| Compound | Space group | Case | Method | Remark | Result | experiment |
|---|---|---|---|---|---|---|
| trigonal Zr₂O | P-3m1, #164 | - | r²SCAN | - | defect-free London length λL calculated with r2SCAN, including the spin-orbit correction if any 54 nm; coherence length ξ of the defect-free superconductor from r2SCAN, with any correction for spin-orbit interaction 3822 nm; λep⟨(ħω)²⟩ in r²SCAN, including any correction for spin–orbit coupling 294 meV²; ω_log 24.3 meV | - |
| cubic PdIn(110) slab | Pm-3m, #221 | - | r²SCAN | - | work function Φ 4.5 eV | - |
| Y5BS4 | C2/m | - | r²SCAN | - | modulus of rigidity 62 GPa; tensile modulus 151 GPa | - |
| pirquitasite (Ag₂ZnSnS₄) | I-4, #82 | - | HSE06 | - | mean atomic volume 23 Å³ per atom | - |
| LuBeGe | P-6m2 | - | r2SCAN+rVV10 | - | calculated band gap Eg 0.0 eV | - |
| BN | F-43m | - | r²SCAN | - | mean atomic volume 6 Å³ per atom | volume 5.91 Å³/atom (diffraction) |
| hexagonal Fe₆Si₂B(10-11) slab | P-62m, #189 | - | r²SCAN | - | surface formation energy 2.4 J/m2 | - |
| quartz (SiO₂) | P3₂21, #154 | - | r2SCAN with the gap of HSE06, with independent particles | - | largest principal refractive index in the long-wavelength limit 1.52; E0 (Wemple-DiDomenico model) 15.3 eV | - |
| Mg4HgS5 | R3m | - | r2SCANh | - | magnetization M 0.0 Bohr magnetons per atom | - |
| Ti2SnO6 | P-31m | - | MPB, on r2SCAN with the gap of HSE06 | - | shortest wavelength with anomalous dispersion in a waveguide 643 nm | - |
| tetragonal Nd₂MgGe₂ | P4/mbm, #127 | - | r²SCAN | - | modulus of rigidity 53 GPa; tensile modulus 126 GPa | - |
| trigonal HfZr₂N₃ | P-3m1, #164 | - | r²SCAN | - | modulus of rigidity 161 GPa; tensile modulus 403 GPa | - |
| monoclinic ZrNF | P2₁/c, #14 | - | an optimally tuned hybrid (PBE-based) | - | tuned fraction of short-range exact exchange 17.0 %; ⟨r²⟩ − ⟨r⟩² of the Wannier function used for tuning 1.91 Å² | - |
| orthorhombic Cu₂Se₃ | Pmma, #51 | - | r²SCAN | - | mean atomic volume 20 Å³ per atom | - |
| Sc6Mg2N | Fm-3m | - | r²SCAN | - | width of the spectral range with hyperbolic behavior 0.00 eV; chroma 14; L* value 77; colour coordinate a* 6; b* 13; smallest principal plasma frequency ħω_p 1.81 eV | - |
| monoclinic HgIn₄Te₃ | P2/c, #13 | - | anisotropic Eliashberg theory in r2SCAN | - | r2SCAN superconducting critical temperature from the anisotropic Eliashberg equations 2.2 K | - |
| orthorhombic IrGa₂ | Cmcm, #63 | - | r2SCAN+rVV10, from the optical spectrum | - | free-carrier plasma frequency ωp 4.52 eV | - |
| orthorhombic Ni₅ZnAl₂(010) slab | Pbam, #55 | without spin polarization | r2SCAN+rVV10 | - | surface formation energy 2.5 J/m2 | - |
| monoclinic CaBi₂O₄ | C2/m, #12 | - | r2SCAN+rVV10 | - | calculated density 7.33 g/cm3; E_compound − E_competing phases 24 meV atom⁻¹; cohesive energy Ec 4.57 eV per atom | - |
| monoclinic LuGeO₃Cl | C2/m, #12 | - | Boltzmann equation in r2SCAN | - | ratio of coherence conductivity κc to total lattice thermal conductivity κL at 300 K (BTE with the r2SCAN functional) 5.02 %; max/min LTC anisotropy at 300 K (DFT-r2SCAN + BTE) 2.76; lowest directional κL at 300 K (r2SCAN, phonon BTE) 2.28 W/(m K); mean relative spectral width of the phonon modes at 300 K from Boltzmann transport theory at the r²SCAN level 1.95 %; average lattice thermal conductivity at 300 K (r2SCAN) 4.6 W/(m K) | - |
| tetragonal TbZnSn₂ | P4/nmm, #129 | - | r2SCAN, for the best-conducting or the mean polarisation | above a zero of ε1 at 1.53 eV that is too damped to count | energy of the lowest-lying plasmon mode for the most conducting or the mean polarization 14.04 eV | - |
| tetragonal ordered CdSn₀.₅Ge₀.₅P₂ | I-4, #82 | - | ensemble Monte Carlo (on r2SCAN's valleys corrected by HSE06) | - | electron v_avg from x = 0 to 50 nm under an applied field of 100 kV/cm 4.20 10⁷ cm/s; electron drift velocity at 100 kV/cm 0.73 10⁷ cm/s | - |
| BeCdSn2P4 | I-4 | - | HSE06 | - | enthalpy of formation -0.2 eV per atom | - |
| HfZr2O | C2/c | - | r2SCAN+rVV10, with independent particles | - | k_film(193 nm) 1.99; n (film, λ = 193 nm) 1.51; thickness needed to block 193 nm light to OD 3 55 nm | - |
| zincblende CdSe | - | temperature: 300 | r2SCAN+rVV10 | - | largest eigenvalue of κ_lat (r2SCAN, phonon BTE, T = 300 K) 7.10 W/(m K); r2SCAN-BTE orientationally averaged lattice thermal conductivity at 300 K in the isotopically pure limit 7.33 W/(m K); r2SCAN BTE 4ph share of heat-carrying phonon scattering at T = 300 K 41.6 %; Λ50 at 300 K (phonon BTE, r2SCAN) 147.8 nm; κL along a at 300 K (BTE, r2SCAN) 7.10 W/(m K); r2SCAN lattice thermal conductivity κL in the b direction at 300 K from the phonon Boltzmann equation 7.10 W/(m K) | CdSe (hexagonal, point group 6mm, P63mc): thermal conductivity 6.2 W/(m K) (single crystal, in the basal plane, 293 K) |
| tetragonal Ti₅Se₄ | I4/m, #87 | - | r²SCAN | - | current spin polarization (I_maj − I_min)/(I_maj + I_min) 0.00 %; lowest Drude plasma frequency in any crystal direction 1.40 eV; highest Drude plasma frequency along any direction 1.45 eV; resistivity scaling figure of merit ρ0 × λ 46.0 10⁻¹⁶ Ω m²; ρ0λ along the optimal transport axis 44.4 10⁻¹⁶ Ω m²; ρ × λ (worst-case axis) 49.8 10⁻¹⁶ Ω m² | - |
| spinel ZnMn₂O₄ | - | - | r²SCAN | - | r2SCAN full-QHA average linear CTE at 300 K 7.8 10⁻⁶/K; proportion of the positive part of the thermal expansion coefficient α at 300 K cancelled by phonons with Grüneisen parameter γ < 0, from the r2SCAN functional 1 % | - |
| monoclinic Sc₆O₅ | C2/m, #12 | - | r2SCAN, with independent particles | - | k_film(193 nm) 0.44; n (film, λ = 193 nm) 1.50 | - |
| Ca3Al2Ge3O12 | Ia-3d | - | r2SCANh | - | low-frequency dielectric constant 9 | - |
| tetragonal PaPdGa₅ | P4/mmm, #123 | - | the Boltzmann equation for a metal (on r2SCAN's electron-phonon coupling, with PBEsol's spin-orbit correction) | - | electron λ_mfp (300 K, r2SCAN, any SOC correction applied) 11.4 nm; electron-phonon resistivity ρe-ph at T = 300 K 20.25 micro-ohm cm; r2SCAN resistivity of a square wire of width 8 nm at 300 K, including any spin-orbit correction 29.5 micro-ohm cm; Drude relaxation time at 300 K (r2SCAN, with any spin-orbit correction) 19.7 fs; ρ_max/ρ_min over directions (r2SCAN, SOC-corrected where applicable) 3.09; electrical resistivity due to phonon scattering at 300 K in the direction of highest conductivity (r²SCAN plus any spin-orbit coupling correction) 15.68 micro-ohm cm | - |
| AlRhO3 | P63/mmc | - | HSE06 | - | calculated band gap Eg 3.9 eV | - |
| orthorhombic Na₂CrO₄ | Cmcm, #63 | - | r²SCAN | - | mean atomic volume 13 Å³ per atom | volume 13.84 Å³/atom (diffraction) |